PBEsol run on Ti4In2BO (P-3m1) finished: average volume per atom = 15.0 Å³ per atom
PET-MAD-S 1.6+D3(BJ) (machine-learned potential) run on Ge4S7Se (P3m1) finished: average volume per atom = 20.0 Å³ per atom
PBE+D3(BJ) run on SnZnO2 (P4mm), at 3 gigapascals finished: average volume per atom = 14.6 Å³ per atom
MACE-MPA-0 (machine-learned potential) run on moncheite (platinum ditelluride), under biaxial strain of -1% in the (10-10) plane finished: average volume per atom = 25.8 Å³ per atom; vs experimental value: unstrained PtTe2 (P-3m1): volume = 24.43 Å³/atom (diffraction)